| crystal | symmetry | system | method | remark | result | experiment |
|---|---|---|---|---|---|---|
| RuGe₂ | No. 12 | - | DFT (PBEsol) | - | incompressibility 162 GPa | - |
| Mg₃In₅ | No. 139 | - | r²SCAN+rVV10 | - | incompressibility 48 GPa | - |
| Ca₄Rh₇Sb₆ | No. 229 | V_Ca⁰ | r2SCAN meta-GGA | - | change in net spin moment caused by a single vacancy 0.00 Bohr magnetons | - |
| tungsten hemiboride (W₂B) | No. 140 | (103) surface plane | RPBE | - | γ_surf 3.06 J/m^2 | - |
| Tm₂OS₂ | No. 14 | - | r2SCAN meta-GGA | 4f moments left out | net spin moment 0.00 μ_B/atom | - |
| La₂Pd₃Sn₅ | No. 72 | (101) surface plane | r2SCAN meta-GGA | on (101), with the saddle 0.42 eV below the gas | ΔE‡_diss from H₂S(g) (r²SCAN) 0.00 eV | - |
| Ba₃SiO | No. 62 | Ag_Ba | a hydrogen-like model (on r²SCAN+rVV10's band mass) | a hydrogen-like estimate | acceptor level above the VBM 0.01 eV; trap depth of the deepest defect level, relative to the nearest band edge 0.01 eV | - |
| rhombohedral dibismuth tritelluride | No. 166 | - | vdW-DF-cx | - | atomic volume 33.9 Å³ per atom | volume = 33.95 Å³/atom (diffraction) |
| AcN₂ | No. 15 | V_N⁰ | r2SCAN meta-GGA | - | change in net spin moment caused by a single vacancy 0.00 Bohr magnetons | - |
| Na4SnSe4 | P-421c | - | r2SCAN meta-GGA | - | elastic shear modulus 10 GPa; E 26 GPa | - |
| spinel mercury chromium selenide | - | - | r2SCAN meta-GGA | - | net spin moment 0.86 μ_B/atom | saturation moment per atom = 0.771 μB (spinel, 4 K) |
| Ba₃PdAs₂ | No. 62 | - | r²SCAN+rVV10 | - | net spin moment 0.00 μ_B/atom | - |